Simulation summary

| formula | symmetry | system | expt. | functional | remark | result |
|---|---|---|---|---|---|---|
| cubic SrVO3 | Pm-3m, cubic | uniaxially strained by +1.5% along [110] | unstrained SrVO3 (Pm-3m): volume 11.32 Å³/atom (diffraction) | CHGNet 0.3.0 (machine-learned potential) | - | mean atomic volume 12.0 Å^3/atom |
| orthorhombic BaCd3O4 | Cmmm, orthorhombic | - | - | HSE | doubtful | calculated Eg 0.84 eV |